DFT results

When the (11-20) surface of GaAlO3 (space group R3c) (4.9 Å film) is calculated with HSE06@PBE, the calculated band gap is 3.5 eV. In experiments on GaAlO3 (alloy, R-3c), the band gap is 6.45 eV (film, XPS energy-loss onset).
We ran DFT (PBE) on the (10-11) face of ReFe3 (space group P63/mmc, #194) (film thickness 8.8 Å) (remark: doubtful) and found that its calculated band gap is 0.0 eV.
When the (10-10) face of Ta2NbN3 (space group P-62m, #189) (film thickness 17.7 Å) is calculated with RPBE, the calculated band gap is 0.0 eV.
When BN (space group P-6m2, #187) is calculated with DFT (LDA), the calculated band gap is 4.2 eV. Measurements on it find an optical gap of 6.04 eV (deep-UV cryogenic micro-photoluminescence of the exciton).
When LaSi2NbO8 (space group I-4m2, #119) is calculated with HSE06@PBE, the calculated band gap is 4.3 eV.
When GeSb2S2Te2 (space group R3m, #160) is calculated with HSEsol, the calculated band gap is 0.4 eV.
We ran PBE+D3(BJ) on a sheet of ZrS2 (space group P-3m1, #164) (1-layer slab) and found that its calculated band gap is 1.1 eV. In the lab, bulk ZrS2 (P-3m1) shows a band gap of 1.82 eV.
When scheelite-type ZrGeO4 is calculated with HSE06@PBE, the calculated band gap is 6.0 eV.
We ran DFT (LDA) on the (110) face of ZrAlC2 (space group P4/mmm, #123) (film thickness 4.6 Å) and found that its calculated band gap is 0.0 eV.
When the (010) face of PdSeS (space group P21/c, #14) (film thickness 5.8 Å) is calculated with DFT (PBEsol), the calculated band gap is 0.5 eV. Measurements on bulk PdSeS (PdS2 type) find a band gap of 0.65 eV.
We ran revPBE on IrPtO4 (space group Pmmm) and found that its calculated band gap is 0.0 eV.
When CaMnSn (space group P4/nmm, #129) is calculated with BLYP (remark: not the ground state), the calculated band gap is 0.0 eV.
When a sheet of CdCl2 (space group R-3m, #166) (3L) is calculated with PBE+D3(BJ), the calculated band gap is 3.7 eV. When bulk CdCl2 (R-3m) is measured, the band gap is 6.4 eV (single crystal, near-normal-incidence reflectance).
When the (111) face of antifluorite Mg2Ge (space group Fm-3m, #225) (film thickness 11.0 Å) is calculated with PW91, the calculated band gap is 0.5 eV. Experimentally, bulk Mg2Ge (antifluorite, Fm-3m) has a band gap of 0.54 eV (298 K).
When a (001) film of CoAl6 (ca. 13 Å thick, outermost aluminum exchanged for gallium) is calculated with DFT (r2SCAN), the calculated band gap is 0.0 eV.
When α-GaN is calculated with vdW-DF-cx, the calculated band gap is 1.7 eV. Experiment gives it a band gap of 3.4 eV (2H).
When a (110) film of Ga2Cu (ca. 10 Å thick, outermost gallium exchanged for indium) is calculated with DFT (LDA), the calculated band gap is 0.0 eV.
When Mg2Sc2AlGaO8 (space group Pm, #6) is calculated with DFT (PBE), the calculated band gap is 3.8 eV.
When the (110) face of Ti2HgSn (space group Pmmm, #47) (film thickness 9.7 Å) is calculated with revPBE, the calculated band gap is 0.0 eV.
We ran PBEsol0 on TiSi4C5 (space group R3m, #160) and found that its calculated band gap is 2.5 eV.
We ran DFT (PBEsol) on the (010) surface of WMo4 (space group Fmmm) (4.4 Å film) and found that its calculated band gap is 0.0 eV.
We ran PBE0@PBE on the (100) face of Al4N3F3 (space group C2, #5) (film thickness 8.1 Å) and found that its calculated band gap is 3.5 eV.
When a sheet of Sn4S7Se (space group Pm, #6) (1-layer slab) is calculated with optB88-vdW, the calculated band gap is 1.3 eV.
When the (100) surface of In2AlAs3 (space group I-4m2) (8.4 Å film) is calculated with HSEsol, the calculated band gap is 1.7 eV.
We ran DFT (PBE) on MnCo3PtNi3 (space group P-4m2, #115) and found that its calculated band gap is 0.0 eV.
When zinc-blende AgI is calculated with PBEsol0 (remark: doubtful: the pseudopotential, basis or grid may have caused an error), the calculated band gap is 2.6 eV. In the lab, it shows a band gap of 2.8 eV (zincblende).
We ran HSE06@PBE on a sheet of Bi3SbTe6 (space group Pm, #6) (1-layer slab) and found that its calculated band gap is 1.4 eV.
When B1 YN is calculated with HSE06@PBE, the calculated band gap is 1.3 eV. Experimentally, it has a band gap of 1.5 eV.
When a sheet of 2H-SnS2 (space group P-3m1, #164) (1-layer slab) is calculated with PBE+D3(BJ), the calculated band gap is 1.6 eV. Experimentally, SnS2 (P-3m1) has a band gap of 2.27 eV (monolayer).
We ran DFT (PBEsol) on Ag10NiPdSn4 (space group Fmm2) and found that its calculated band gap is 0.0 eV.
When the (110) surface of CoNiAl2 (space group Pmm2) (4.3 Å film) is calculated with DFT (PBE), the calculated band gap is 0.0 eV.
When Mo3WS4Se4 (space group R3m, #160) is calculated with vdW-DF, the calculated band gap is 0.9 eV.